1. Hf<sub>2</sub>Ti<sub>4</sub>Ge<sub>3</sub>N<sub>3</sub> (#15): r2SCAN meta-GGA ρλ along the worst axis 24.7 ×10⁻¹⁶ Ω m²
2. C<sub>13</sub>H<sub>13</sub>NO<sub>2</sub> (#2): r²SCAN+rVV10 average Bader volume of C 8.8 Å3, average Bader volume of H 6.4 Å3, average Bader volume of O 15.8 Å3, average Bader volume of N 17.8 Å3
3. Zr2PdCu2 (P4/mbm): r2SCAN meta-GGA ΔH<sub>f</sub> -0.32 eV per atom
4. BaSr<sub>3</sub>Au (#221), 197Au Mössbauer spectrum: r2SCAN meta-GGA Au Mössbauer ΔE<sub>Q</sub> 0.00 mm/s
5. Ti4NbMn (C2/m): r2SCAN meta-GGA Im ε<sub>inter</sub> at ħω = 0.5 eV 101, Im ε<sub>inter</sub> at ħω = 0.75 eV 49, Im ε<sub>inter</sub> at ħω = 1 eV 44, Im ε<sub>inter</sub> at ħω = 1.25 eV 35, Im ε<sub>inter</sub> at ħω = 1.5 eV 31, Im ε<sub>inter</sub> at ħω = 2 eV 27
6. SrIrIn6 (P4/mmm): r2SCAN meta-GGA Im ε<sub>inter</sub> at ħω = 3 eV 13, Im ε<sub>inter</sub> at ħω = 5 eV 5.3
7. Ca4GaNbO8 (P21/c): r2SCAN meta-GGA cell volume per atom 13.4 Å3/atom; vs observed: volume 13.39 Å³/atom (298 K, diffraction)
8. V<sub>4</sub>O<sub>5</sub>F<sub>7</sub> (#1): r²SCAN+U elastic stiffness C45 4.1 GPa, elastic stiffness C46 2.0 GPa, elastic stiffness C56 -19.3 GPa
9. NiPt<sub>3</sub>B<sub>2</sub> (#12): r2SCAN meta-GGA Im ε<sub>inter</sub> at ħω = 3 eV 14, Im ε<sub>inter</sub> at ħω = 5 eV 8.5
10. Y3RhIr2Zn3 (P-62m): r2SCAN meta-GGA unscreened plasma frequency 3.76 eV, root mean square (RMS) electron velocity on the Fermi surface 5.00 ×10⁵ m/s, product of resistivity and mean free path 18.6 ×10⁻¹⁶ Ω m², minimum plasma frequency 3.68 eV, maximum plasma energy ħω_p 3.93 eV, figure of merit ρλ along the optimal transport axis 15.0 ×10⁻¹⁶ Ω m²
11. SrMg<sub>7</sub>Zn<sub>5</sub> (#44): r2SCAN meta-GGA bare intraband plasma frequency ħω_p 5.00 eV, lowest of the three principal unscreened plasma energies 4.57 eV, position of the lowest plasmon resonance 11.41 eV, localized surface plasmon resonance quality factor −ε<sub>1</sub>/ε<sub>2</sub> at 633 nm 1.2, fraction of incident sunlight absorbed by an opaque specimen 21 %, visible light transmittance of a 10 nm film 19 %
12. La<sub>2</sub>Pt<sub>3</sub>Si (#25): r2SCAN meta-GGA ΔH<sub>f</sub> -1.21 eV per atom
13. Ca2FeSbO6 (P21/m): r²SCAN+U shifted to the HSE06 gap refractive index n (λ → ∞) 2.01, ε<sub>inf</sub> 4.05, RI at 589 nm 2.07, Δn (long-wavelength limit) 0.055, birefringence at 589 nm 0.074, reciprocal dispersive power 22
14. CuMg<sub>2</sub>InS<sub>4</sub> (#121): r2SCAN meta-GGA Cu–S nearest-neighbor distance 2.33 Å, Mg–S nearest-neighbor distance 2.44 Å, In–S nearest-neighbor distance 2.48 Å
15. Y<sub>3</sub>Ag<sub>4</sub>Zn<sub>4</sub> (#71): r2SCAN meta-GGA average Bader volume of Y 16.7 Å3, average Bader volume of Ag 23.3 Å3, average Bader volume of Zn 19.8 Å3
16. Ni2Pt (I41/amd): r2SCAN meta-GGA Ni–Pt nearest-neighbor distance 2.55 Å, shortest Ni–Ni distance 2.56 Å
17. Fe3AuAl4 (P4/mmm): r2SCAN meta-GGA average Bader volume of Fe 17.8 Å3, average Bader volume of Au 25.4 Å3, average Bader volume of Al 6.5 Å3
18. CaAu2 (P63/mmc): r2SCAN meta-GGA cell volume per atom 22.6 Å3/atom; vs observed: CaAu2 (Imma): volume 21.88 Å³/atom (diffraction)
19. CaIrPdSi<sub>2</sub> (#119): r2SCAN meta-GGA cell volume per atom 16.9 Å3/atom
20. C<sub>10</sub>H<sub>11</sub>NO<sub>8</sub>Zn (#4): r²SCAN+rVV10 hole eff. mass (2° from a) 2.0 mₑ, b-axis hole effective mass 9.8 mₑ, m<sub>h</sub>* (2° from c*) 27 mₑ
21. Ba2AgAl2 (C2/c): r2SCAN meta-GGA Ag–Al nearest-neighbor distance 2.62 Å, Ba–Ag nearest-neighbor distance 3.53 Å
22. Ruddlesden-Popper Ba<sub>3</sub>Zr<sub>2</sub>S<sub>7</sub> (#136): r²SCAN+rVV10 basal-plane hole effective mass 2.9 mₑ, m<sub>h</sub>* along c 36 mₑ
23. Ca<sub>3</sub>Ag<sub>2</sub>In<sub>4</sub> (#12): r2SCAN meta-GGA ΔH<sub>f</sub> -0.50 eV per atom
24. ordered Hf<sub>0.5</sub>Ti<sub>0.5</sub>As (#164): r2SCAN meta-GGA Fermi-level DOS including spin-orbit effects 0.64 per eV per atom